Calculations on ThCo (I4_1/amd) with r2SCAN+rVV10 yield a volume of 20 Å^3/atom. As measured, ThCo (Cmcm) has a volume of 21.16 Å³/atom (diffraction).

Calculations on NbReB2 (Amm2) with DFT (r2SCAN) yield a G of 180 GPa and a Young's modulus of 454 GPa.

With DFT (r2SCAN), we obtain for the (100) surface of α-tantalum a surface energy per unit area of 2.7 J m⁻². Measurements on Ta (Im-3m) find a mean surface energy of 2.5 J/m² (solid-vapor, at the melting point).

With HSE06+D3, we obtain for platinum disulfide (PtS2) (P-3m1) a net magnetic moment μ of 0.0 μB/atom.

With r2SCAN, at 300 K with vibrations, we obtain for Ta6Au3N2 (C2/m) a vibrationally corrected r²SCAN volume at room temperature of 15.58 Å^3/atom.

Calculations on actinium iodide (AcI3) (P2_1/m) with r2SCAN+rVV10, from the elastic constants yield a longitudinal sound velocity v_l (polycrystalline average) of 1.99 km/s, a shear-wave speed in the polycrystal of 1.22 km/s and a Debye characteristic temperature from elastic data of 106 K.

With hybrid DFT (HSE06), we obtain for KLiCuTaS4 (Ama2) a calculated energy band gap of 3.2 eV.

Calculations on the (102) surface of MgIn2GeN4 (I-42m) with DFT (r2SCAN) yield an IP of 5.0 eV.

With r2SCAN+rVV10, we obtain for KLa3Ga4 (Pmmn) a crystal density of 4.89 g/cc, an E_hull (compound itself excluded from the hull) of 49 meV per atom, a crystal binding energy relative to isolated atoms of 3.82 eV atom⁻¹ and an electronic DOS g(E_F) of 0.56 per eV per atom.

With r2SCAN+U+rVV10, we obtain for HfTaMoO6 (P2_1/c) a calculated min. direct gap of 2.73 eV and a calculated E_g (with SOC) of 2.64 eV.

With DFT (r2SCAN), we obtain for SrCu2O4 (I4_1/a) a B_0 of 123 GPa.

With HSE06 without dispersion (on r2SCAN+rVV10's structures), we obtain for Si4B2O11 (C2/m) (scheme: MBD-FI, parts: layers) an exfoliation energy (HSE06, no vdW correction) of -1.4 meV Å⁻².